According to rev-vdW-DF2, VSn2S6 in P-3m1, No. 164 (under 1 GPa pressure) has a net magnetization of 0.11 Bohr magnetons per atom.
At the SCAN level, Co2PtNi in Cmmm shows a net magnetization of 1.22 Bohr magnetons per atom.
According to r2SCAN, NbNiCo2 in P4/mmm, No. 123 has a net magnetization of 0.22 Bohr magnetons per atom.
At the PBE level, dwornikite (H2NiSO5) shows a net magnetization of 0.22 Bohr magnetons per atom.
According to PBEsol, Mn3Co3Sn2 in P4mm (+2.25% uniaxial strain along [100], other dimensions held) (remark: not the ground state) has a net magnetization of 1.40 Bohr magnetons per atom.
At the r2SCAN level, spinel CdCr2S4 in Fd-3m (spins alternating (001) planes) shows a net magnetization of 0.00 Bohr magnetons per atom. As measured, CdCr2S4 (Fd-3m) has a saturation moment per atom of 0.8286 μB (single crystal, 4.5 K, SQUID magnetometry at 1 T).
At the LDA level, TmSb in Fm-3m shows a net magnetization of 0.83 Bohr magnetons per atom.
According to r2SCAN, La2FeO4 in I4/mmm, No. 139 has a net magnetization of 0.51 Bohr magnetons per atom.